| crystal | symmetry | system | experiment | functional | remark | result |
|---|---|---|---|---|---|---|
| cubic TaSTe | F-43m, no. 216 | - | - | AM05 | - | calculated energy band gap 0.00 eV |
| hexagonal ordered MoS0.5Se1.5 | P-6m2, no. 187 | under biaxial strain of -0.5% in the (0001) plane | - | PBE+D3(BJ) | - | strain component in the direction normal to (0001) 0.194 % |
| La4Ti3O12 | R-3 | - | - | PBEsol | - | formation energy -3.48 eV atom⁻¹ |
| triclinic KCaCoF6 | P1, no. 1 | - | - | PBE+U | - | mean atomic volume 15.9 Å³/atom |
| Cu6SeS5 | P3m1 | +4.5% shear strain between [0001] and [1-100] | - | WC | - | D(E) averaged from about 0.4 eV below to about 0.4 eV above E_F 0.320 states/eV per atom |
| RuCoNiGe6 | P3m1 | - | - | PBE | - | D(E) averaged from about 0.2 eV below to about 0.2 eV above E_F 0.446 states/eV per atom |
| B2 RuNb | - | - | volume = 16.14 Å³/atom (diffraction) | PET-MAD-S 1.6 (machine-learned potential) | - | mean atomic volume 15.9 Å³/atom |
| rhombohedral YAgOS | R3m, no. 160 | - | - | PBE | doubtful: it includes the strain energy of another functional's geometry | formation energy -1.71 eV atom⁻¹ |
| Ni2Fe2N | P4/mmm | - | - | LDA | - | D(E) averaged from about 0.2 eV below to about 0.2 eV above E_F 1.178 states/eV per atom; spin polarization near E_F -44.47 %; maximum local spin moment 2.098 Bohr magnetons |
| trigonal TiNbW2Co8 | P3m1, no. 156 | - | - | rSCAN | - | magnetic moment per atom 1.02 Bohr magnetons per atom |
| orthorhombic NbHf7Si8 | Pmmm, no. 47 | - | - | PET-OMAD-S (machine-learned potential) | - | lowest optical-branch frequency at the BZ center (negative for an imaginary mode) -41.56 1/cm |
| AgHF2 | R-3m | - | - | PET-MAD-S 1.6+D3(BJ) (machine-learned potential) | - | C11 42.42 GPa; C12 42.72 GPa; C13 57.92 GPa; C33 94.46 GPa; C44 -0.53 GPa |
| orthorhombic ordered BaZr0.5Ti0.5O3 | Amm2, no. 38 | - | - | PBE | - | directionally averaged hole effective mass (harmonic mean) 1.367 m₀ |
| hexagonal ordered Hg0.5Zn0.5S | P63mc, no. 186 | - | - | r2SCAN | - | calculated direct band gap 0.790 eV |
| tetragonal ordered Cs0.5K0.5VF4 | P4/nmm, no. 129 | - | - | PBE+U | - | calculated band gap on the k-point mesh, which may exceed the true gap (0 if below 0.1 eV) 2.44 eV |
| tetragonal SnSb2Te4 | I-4m2, no. 119 | uniaxially strained by -3% along [001], zero transverse strain | - | LDA | - | calculated energy band gap 0.00 eV |